| Compound | Symmetry | Theory | Remark | Result | measured |
|---|---|---|---|---|---|
| NbYSrBaO<sub>6</sub> | P222 | DFT-HSE06 | - | computed direct gap E<sub>g</sub>^dir 4.58 eV; computed energy gap including spin-orbit interaction 4.57 eV | - |
| LiTlMoBr6 | P-3 | DFT-HSE06 | - | computed direct gap E<sub>g</sub>^dir 0.94 eV | - |
| DyNaK<sub>2</sub>F<sub>6</sub> | I4/m | DFT-r2SCAN | 4f levels left out | computed direct gap E<sub>g</sub>^dir 7.55 eV | - |
| YbGdLiS<sub>3</sub> | C2/m | DFT-HSE06 | - | computed direct gap E<sub>g</sub>^dir 0.64 eV | - |
| UK<sub>2</sub>GeO<sub>6</sub> | P4<sub>2</sub>/m | DFT-HSE06 | - | computed direct gap E<sub>g</sub>^dir 4.34 eV; computed energy gap including spin-orbit interaction 4.07 eV; computed direct band gap with SOC 4.07 eV | - |
| Ac<sub>2</sub>P<sub>3</sub>N<sub>7</sub> | C2/c | DFT-HSE06 | - | computed direct gap E<sub>g</sub>^dir 4.44 eV; computed energy gap including spin-orbit interaction 4.22 eV; computed direct band gap with SOC 4.44 eV | - |
| CdRb<sub>2</sub>GeTe<sub>4</sub> | I-42m | DFT-HSE06 | - | computed direct gap E<sub>g</sub>^dir 1.56 eV; computed energy gap including spin-orbit interaction 1.04 eV; computed direct band gap with SOC 1.50 eV | - |
| CsGeI3 | R3m | DFT-HSE06 | - | computed direct gap E<sub>g</sub>^dir 1.09 eV; computed energy gap including spin-orbit interaction 0.98 eV; computed direct band gap with SOC 0.98 eV | band gap = 1.74 eV (300 K, band-edge photoluminescence peak), band gap = 1.6 eV |